DFT results

When In1 Nb1 O4 (space group P2₁/c, #14) is calculated with GGA-PBEsol, the frequency of the lowest Γ-point optical mode (negative values denote imaginary frequencies) is -100.6 cm^-1, the mean high-frequency relative permittivity is 5.880 and the n_avg (long-wavelength limit, mean over directions) is 2.425.

We ran GGA-PBEsol on Cd6 S5 Se1 (space group P3m1, #156) and found that its CBM effective mass is 0.10 mₑ.

When AgCuIn2Se4 (space group I-4) (+3% shear strain between [001] and [100]) is calculated with HISS, the calculated direct band gap is 1.310 eV, the strain energy is 2.119 meV atom⁻¹ and the shear stress component is 0.868 GPa. Experiment gives AgCuIn2Se4 (alloy, I-42d) a band gap of 1.14 eV (film, optical absorption).

We ran r²SCAN on Au1 Ni5 Sn6 (space group R-3, #148) ((0001)-plane biaxial strain: -0.75%) and found that its density of states within about 0.4 eV of the Fermi energy is 0.454 states/eV per atom, its strain energy is 1.163 meV atom⁻¹ and its average in-plane normal stress (+ tensile, − compressive) is -1.418 GPa.

When Sc1 Te3 Tl1 (space group Cmc2₁, #36) is calculated with r²SCAN+D3(BJ), the ΔEf is -0.75 eV per atom.

When Ba3 Ge1 Se5 (space group I4/mcm, #140) is calculated with GGA-PBEsol, the bulk modulus is 37 GPa.

When Ag2 Cu6 Ir1 Pt1 (space group Pm, #6) is calculated with MS-PBEl, the ΔEf is 0.05 eV per atom.

When Ba1 Y1 Zn4 (space group Immm, #71) is calculated with HISS (remark: doubtful: it relaxed to a cell whose proportions differ from the given one's by over 8%; without LO-TO splitting), the top zone-centre optical mode is 165 cm^-1.